| Formula | Space group | System | experiment | Method | Remark | Result |
|---|---|---|---|---|---|---|
| reaction TiBr4* + SiCl3* → TiBr3* + SiBrCl3* on Si-terminated TiSi(210) (axes b < c < a) | - | - | - | r²SCAN+rVV10//rev-vdW-DF2 | the same calculation in rev-vdW-DF2 missed its lab check; close to its periodic image, so may depend on the cell's size; a lower path, on which other bonds change too, may exist; the barrier may be too low, as DFT didn't follow the whole path | activation barrier from the separately adsorbed reactants 1.72 eV |
| aqueous conversion of [Zr(NH3)(OH)2(H2O)5]²⁺ (dodecahedral, singlet) to [Zr(NH3)(OH)2(H2O)3]²⁺ (octahedral, singlet) | - | balancing H2O in the liquid state | - | PBE0-D3(BJ)/SMD//B3LYP-D4 with no outer waters | not checked against measurements | standard Gibbs energy change at 25 °C -26.7 kJ/mol |
| AlSb | F-43m | Ta on Al's site | - | HSE | - | distance from the Ta atom to its nearest neighbour, Sb (charge +1) 2.71 Å; displacement of the Ta atom from the lattice site (charge +1) 0.09 Å; distance from the Ta atom to its nearest neighbour, Sb (charge 0) 2.72 Å; displacement of the Ta atom from the lattice site (charge 0) 0.05 Å; distance from the Ta atom to its nearest neighbour, Al (charge -1) 2.82 Å; displacement of the Ta atom from the lattice site (charge -1) 2.52 Å |
| one Zr atom on defect-free freestanding single-layer 1H-NbS₂ | - | transition state for permeation through the layer | - | rev-vdW-DF2 | - | distance from the sheet's mid-plane 0.64 Å; Bader charge of Zr 1.74 e; Hirshfeld moment of Zr 0.00 μB; net spin moment 0 μB; shortest Zr-S distance 2.39 Å; shortest Zr-Nb distance 2.84 Å |
| reaction GeCl(NH₂)₃(g) + e⁻ → Ge(NH₂)₃⁺(g) + Cl⁻(g) + e⁻ | - | - | - | r²SCAN-D4//ωB97X-D3(BJ) | not checked against measurements | thermochemical threshold energy at 0 K 6.78 eV |
| corundum (Al₂O₃) | - | Ga_Al-C_Al complex, C1 geometry, q = +1 | - | HSE06 at r²SCAN's lattice | - | mean distance from C to 3 O neighbours (for the defect's C) 1.291 Å |
| polar orthorhombic (Pca21) HfO2 with Ce on 6.25% of the cation sites | - | (001) film at -1% biaxial strain, one quasi-random Hf30Ce2O64 cell | - | r²SCAN+rVV10 | - | mean Born effective charge of Ce 5.48 e; mean Born effective charge of Hf 5.24 e; mean Born effective charge of O -2.63 e |
| L21 Ni₂HfAl | - | - | a = 6.08 Å | r²SCAN | - | lattice constant a 6.0422 Å |
| gaseous SiCl2(CH2CH2CH3) | - | - | - | ωB97M-V//ωB97X-D3(BJ) | - | ground-state spin multiplicity 2 |
| gaseous tris(ethylcyclopentadienyl)yttrium (Y(EtCp)3) | - | C atom (bonded to H, 2 C and Y; C-C 1.41 to 1.42 Å, C-Y 2.65 Å; one of 6 alike), molecule in isolation | - | PBEsol ΔSCF on r²SCAN+rVV10 geometries | its lab check passed, but lacked some of these elements | core-level C 1s binding energy (from the vacuum level, calibrated to one measured line) 289.47 eV; core-level C 1s binding-energy shift (relative to C bonded to 4 H in gaseous CH4) -1.37 eV |
| CHCCHCCHCO* → CHCCHCCH* + CO* on Ru(0001) | - | - | - | harmonic transition-state theory on rev-vdW-DF2 | this method missed its lab check on barriers | log10 of the forward rate constant in s⁻¹ (200 °C) 3.5; log10 of the forward rate constant in s⁻¹ (300 °C) 5.3; log10 of the forward rate constant in s⁻¹ (400 °C) 6.5; log10 of the backward rate constant in s⁻¹ (300 °C, per site at unit coverages) 1.4 |
| gas-phase reaction InMe2(OH) → InMe2 + OH | - | - | - | PBE0-D3(BJ) | - | In-O distance to the leaving ligand in the reactant 2.010 Å; total Wiberg-Mayer bond order to the leaving ligand 0.78; relaxed force constant of the bond that breaks 268 N/m; Bader charge on the leaving ligand in the reactant -0.68 e; electronic dissociation energy to unrelaxed fragments 400 kJ/mol |
| amorphous InGaZnO4 of low density (5.24 g/cm³) | - | In atom (bonded to 6 O at 2.14 to 2.30 Å), defect-free, quenched sample 2 | - | HSE06 on r²SCAN geometries | such values missed their lab check, which had only other elements; a learned potential made the glass | quadrupole coupling C_Q of ¹¹⁵In 60 MHz |
| Mo(110) with 3.6×10¹⁴ cm⁻² I adsorbed on the terrace | - | etch step *MoI2 + *I → MoI3(g) (the Mo is an adatom, and takes I from the terrace), 1.12 nm² surface cell | - | rev-vdW-DF2//r²SCAN+rVV10 | not checked against measurements; a higher saddle may lie on the way; another form of the site takes a further ligand with no barrier | activation barrier 0.24 eV; reverse barrier (from the adsorbed products) 0.25 eV |
| C | #227 | cleavage along the (100) plane, bulk interplanar distance at the cut d = 0.89 Å | - | PBEsol on rescaled r²SCAN geometries | not checked against measurements; may be of another magnetic state | relaxed work of separation (both faces together, in the 1×1 cell) 17.84 J/m²; rigid work of separation (both faces together, unrelaxed) 18.45 J/m²; peak traction (in rigid separation, estimated at r2SCAN's peak opening) 213.2 GPa |
| ZrCl₄ adsorbed on α-cristobalite SiO₂(101) with 4.9 F per nm² | - | non-dissociative adsorption, θ = 0.61 nm⁻² | - | r²SCAN+rVV10 | - | deformation energy of the surface 0.04 eV; deformation energy of the adsorbate 0.12 eV; interaction energy of the deformed adsorbate and surface -0.64 eV; nonlocal dispersion term of the adsorption energy -0.28 eV; zero-point energy change on adsorption 0.01 eV; highest harmonic wavenumber of the adsorbate 416 cm-1 |
| the gas-phase reaction YCp2Et → YCp2 + Et | - | - | - | CCSD(T)//PBE0-D3(BJ) | not checked against measurements; the program warned about an electronic state | bond dissociation enthalpy at 298 K 280.7 kJ/mol |
| O-site vacancy in amorphous quaternary In–Ga–Zn–O, In:Ga:Zn = 2:3:1 | - | averaged across sites, E_F at the CBM, relative to half the O₂ energy | - | r²SCAN | a learned potential made the glass; not checked against measurements; some of its traps are shallow in r2SCAN, and may ionise in a larger cell | formation energy (charge 0) 3.66 eV |
| an extra Ni atom in amorphous CaMgSi2O6 | - | charge -1, Fermi level at mid-gap, mean over cells' lowest sites | - | PBEsol on r²SCAN geometries | not checked against measurements; a learned potential made the glass | solution energy (against bulk Ni) 3.76 eV; solution energy (against a free Ni atom) -1.69 eV |
| CHNH* → CH* + NH* on Si-terminated NbSi₂(101̄2) | - | - | - | r²SCAN+rVV10//rev-vdW-DF2 | the same calculation in rev-vdW-DF2 missed its lab check | activation barrier from the adsorbed reactant 0.65 eV |
| a-WO₃ surface (4.1 OH nm⁻²) representing the native oxide of tungsten | - | bis(cyclopentadienyl)ruthenium adsorbed, 1.46 nm² supercell | - | r²SCAN+rVV10 | one patch of a glass that a learned potential made | shortest distance from the molecule's Ru to the surface's H 2.39 Å; net Bader charge of the adsorbed molecule 0.15 e |
| bare Ir(111) surface | - | surface Ir atom (bonded to H and 9 Ir, and to C of the adsorbate; level with the adsorbate-free surface's top heavy atom; one of 2 alike) beside reacted SiMe3(NHSiMe3) (split into C4H13NSi2 (on Ir) and 2 × CH3 (on Ir)), adsorbed at a surface density of 0.98 × 10¹⁴ per cm² | - | PBEsol ΔSCF on r²SCAN+rVV10 geometries | its lab check passed, but had no case like this; other products may be lower | core-level Ir 4f7/2 binding energy (from the Fermi level, calibrated to one measured line) 60.83 eV; core-level Ir 4f7/2 binding-energy shift (relative to the substrate's own line) 0.02 eV |
| gas-phase dissociative ionization e⁻ + GaMe2(NC4H8) → GaMe(NC4H8)⁺ + CH3 + 2 e⁻ | - | ligand: pyrrolidino | - | ωB97M-V//ωB97X-D3(BJ) | not checked against measurements | thermochemical threshold energy at 0 K 9.24 eV |
| amorphous phase of In-Ga-Zn-O with 1:3:6 cation stoichiometry | - | Ga atom (bonded to 4 O; 3.54 Å from the defect) at an O vacancy (charge 0; the missing O was bonded to 1 In, 1 Ga and 1 Zn; nearest metals Ga at 1.7 Å, In at 1.8 Å, Zn at 2.5 Å, Zn at 3.3 Å and Zn at 3.5 Å) | - | HSE06 on r²SCAN geometries | such values missed their lab check; a learned potential made the glass | quadrupole coupling C_Q of ⁷¹Ga 15.5 MHz |
| bare Si(100), with buckled dimers (p(2×2)) | - | one impact of a neutral 5 eV F atom, incident along the normal, on a line that passes 1.79 Å from Si at the top and 0.84 Å from Si 1.4 Å below the top, slab at 0 K, depths below the host's highest atom, negative above it | - | r²SCAN molecular dynamics | one trajectory, not a mean | distance from the projectile to its nearest atom (at 39.1 fs) 1.59 Å; distance from the projectile to its nearest atom (at 48.7 fs) 1.68 Å; distance from the projectile to its nearest atom (at 71.9 fs) 1.62 Å; distance from the projectile to its nearest atom (at 105.4 fs) 2.30 Å; distance from the projectile to its nearest atom (at 171.1 fs) 2.02 Å; distance from the projectile to its nearest atom (at 243.1 fs) 2.13 Å |
| non-crystalline In-Ga oxide of metal composition In:Ga = 1:1 | - | O atom (bonded to 2 In and 1 Ga at 1.86 to 2.17 Å), defect-free, melt-quenched sample 2 | - | HSE06 on r²SCAN geometries | such values missed their lab check; a learned potential made the glass | quadrupole coupling C_Q of ¹⁷O 5.66 MHz |
| vacancy-compensated Gd-doped Hf₀.₅Zr₀.₅O₂ (monoclinic, P21/c) with 6.25% Gd on cation sites and 1.56% vacancies on O sites | - | in-plane cell vectors of the polar phase's (111) plane scaled by +3% biaxial strain, own orientation of lowest energy, one special quasi-random Hf₁₅Zr₁₅Gd₂O₆₃ cell | - | DFT-LDA | not checked against measurements | mean static permittivity (at fixed strain) 19.4; static permittivity normal to the film (at fixed strain, with its long axis at about 55° to the film's normal, its twofold axis at about 55° to the film's normal and the normal within its obtuse angle) 19.4; mean optical permittivity 5.19; lowest principal static permittivity (at fixed strain) 16.2; middle principal static permittivity (at fixed strain) 20.5; highest principal static permittivity (at fixed strain) 21.5 |
| the reaction CH3CH2C* → CH3CHC* + H* on Si-terminated C49-TiSi2(021) (axes a < c < b) | - | - | - | harmonic transition-state theory on optB88-vdW//rev-vdW-DF2 | the same calculation in rev-vdW-DF2 missed its lab check on barriers | log10 of the forward rate constant in s⁻¹ (200 °C) 2.2; log10 of the forward rate constant in s⁻¹ (300 °C) 4.0; log10 of the forward rate constant in s⁻¹ (400 °C) 5.2; log10 of the backward rate constant in s⁻¹ (300 °C, per site at unit coverages) 6.2 |
| Ta(HBr)NBr4 adsorbed on N-terminated ε-TaN(10-11) | - | - | - | r²SCAN+rVV10//rev-vdW-DF2 | the same calculation in rev-vdW-DF2 missed its lab check | formation energy (against Ta(s), HBr(g), NH3(g) and H2(g)) -8.16 eV |
| bare RuAl(110) | - | O atom (in CO; bonded to C; one of 2 alike) of reacted W(CO)6 (split into C4O4W (on Al and Ru) and 2 × CO (on Ru)), coverage 1.00 per nm² | - | r²SCAN+rVV10 | other products may be lower | bond length O-C 1.15 Å; height above the adsorbate-free surface's top heavy atom 3.1 Å |
| amorphous In2O3 | - | O atom (of a hydroxyl; neighbours In at 2.13 Å (which has 6 O), In at 2.29 Å (6 O), In at 2.36 Å (6 O); H at 0.997 Å; 1.0 Å from the defect) at interstitial H (charge -1; as a hydroxyl; nearest metals In at 2.6 Å, In at 2.7 Å, In at 2.8 Å, In at 2.9 Å and In at 2.9 Å) | - | LAK ΔSCF on r²SCAN geometries | a learned potential made the glass; it may ionize in a larger cell; metals trap two of the electrons, and in HSE06 such forms are almost never as stable as charge +1; includes a lasting rearrangement of the glass; without the cell's charged background, about 0.2 eV higher per unit of positive charge | core-level O 1s binding-energy shift (relative to its element's mean in the defect-free film) 1.48 eV |
| gaseous NI3 | - | name: nitrogen triiodide | - | ωB97M-V without VV10//ωB97X-D3(BJ) | - | dipole moment 0.69 D |